First-principles data

At the DFT-PBEsol level, Sn at the In position in chalcopyrite copper indium diselenide (biaxial ε<sub>∥</sub> = +1.5% on (001), 25% Sn) shows an a-axis length of 5.849 angstrom, a length of lattice vector c of 11.51 angstrom, a ⟨d⟩ from the doped site to its 4 NNs of 2.729 angstrom and a change in average atomic volume of 1.230 %.
According to DFT-PBEsol, NbSiAs in P4/nmm, No. 129 has an a-axis length of 3.475 angstrom, a length of lattice vector c of 7.877 angstrom, a density of 6.840 g/cm³, an average nearest-neighbour interatomic distance of 2.595 angstrom and a smallest interatomic separation of 2.457 angstrom. In the lab, it shows a = 3.491, c = 7.899 Å (diffraction).
At the DFT-PBEsol level, Ge at the Al position (next to 9 Al and 4 Rh) in RhCuAl<sub>6</sub> in P4/mmm, No. 123 (on 1 of 24 sublattice sites) shows an a-axis length of 2.801 angstrom, a length of lattice vector c of 15.22 angstrom, a ⟨d⟩ from the doped site to its 13 NNs of 2.802 angstrom and a change in average atomic volume of -0.155 %.
At the DFT-PBE level, BiCuSeO in P4/nmm, No. 129 shows an a-axis length of 3.949 angstrom, a length of lattice vector c of 9.109 angstrom, a density of 8.593 g/cm³, an average nearest-neighbour interatomic distance of 2.439 angstrom and a smallest interatomic separation of 2.347 angstrom. Measurements on it find a = 3.919, c = 8.907 Å (tetragonal ZrCuSiAs type, 300 K, powder XRD) and a density of 8.9 g/cm³ (298 K, theoretical density from cell).
At the DFT-PBEsol level, Ta4Co6RhCu in Cm shows an a-axis length of 8.369 angstrom, a unit-cell parameter b of 4.761 angstrom, a length of lattice vector c of 7.665 angstrom and a β (conventional cell) of 90.48 deg.
According to DFT-PBEsol, Cd substituting for La in LaFeO3 in R-3c (12.5% Cd) has an a-axis length of 5.419 angstrom, a length of lattice vector c of 13.07 angstrom, a ⟨d⟩ from the doped site to its 9 NNs of 2.623 angstrom and a change in average atomic volume of -0.958 %.
At the DFT-PBEsol level, 2H-BaMnO3 in P63/mmc (remark: not the ground state) shows an a-axis length of 5.657 angstrom, a length of lattice vector c of 4.853 angstrom, a density of 5.933 g/cm³, an average nearest-neighbour interatomic distance of 2.086 angstrom and an average bond length from Ba to its 12 closest atoms of 2.929 angstrom. When BaMnO3 (P63/mmc) is measured, a = 5.7, c = 4.816 Å (295 K, powder X-ray diffraction). When BaMnO3 (β, hexagonal, P63/mmc) is measured, the density is 6.11 g/cm³ (X-ray density).
According to DFT-PBE, Cu at the Zn position (site 2 of 6) in Zn<sub>6</sub>S<sub>5</sub>Te in P3m1, No. 156 (on 1 of 18 sublattice sites) has an a-axis length of 3.900 angstrom, a length of lattice vector c of 19.51 angstrom, a ⟨d⟩ from the doped site to its 4 NNs of 2.339 angstrom and a change in average atomic volume of -1.272 %.
According to DFT-PBE, InGaPAs in R3m has an a-axis length of 4.141 angstrom, a length of lattice vector c of 20.28 angstrom, a density of 4.804 g/cm³, an average nearest-neighbour interatomic distance of 2.460 angstrom and a smallest interatomic separation of 2.382 angstrom.
At the DFT (r2SCAN) level, HfMoN<sub>2</sub> in P3m1, No. 156 shows an a-axis length of 2.980 angstrom and a length of lattice vector c of 5.605 angstrom.
At the DFT-PBEsol level, Al<sub>5</sub>P<sub>4</sub>As in I-4m2, No. 119 shows an a-axis length of 3.902 angstrom and a length of lattice vector c of 27.58 angstrom.
At the DFT-PBE level, a (100) surface slab of calcium diazenide (CaN<sub>2</sub>) (~9 Å thick) shows an a-axis length of 3.614 angstrom, a unit-cell parameter b of 5.965 angstrom, an average nearest-neighbour interatomic distance of 1.625 angstrom and a height difference Δz between the highest and lowest atoms of 7.415 angstrom.
According to DFT (r2SCAN), a nanosheet of germanium monosulfide (GeS) has an a-axis length of 3.534 angstrom, a unit-cell parameter b of 4.696 angstrom and a height difference Δz between the highest and lowest atoms of 2.600 angstrom.
According to DFT-PBE, PZT 50/50 (Pb<sub>2</sub>ZrTiO<sub>6</sub>) in P4mm, No. 99 has an a-axis length of 5.672 angstrom, a length of lattice vector c of 4.433 angstrom, a density of 7.561 g/cm³, an average nearest-neighbour interatomic distance of 2.047 angstrom and an average bond length from Pb to its 4 closest atoms of 2.534 angstrom.
According to r²SCAN+rVV10, Cr substituting for Mo (site 3 of 3) in WMo3SeTe7 in P3m1 (1 in 12) has an a-axis length of 3.505 angstrom, a ⟨d⟩ from the doped site to its 6 NNs of 2.641 angstrom and a change in average atomic volume of -0.275 %.
At the DFT-PBE level, tetragonal tungsten disilicide in I4/mmm, No. 139 (with +1% equibiaxial strain applied parallel to (001)) shows an a-axis length of 3.261 angstrom and a length of lattice vector c of 7.842 angstrom. Measurements on unstrained WSi2 (MoSi2 type, I4/mmm) find a = 3.218, c = 7.896 Å.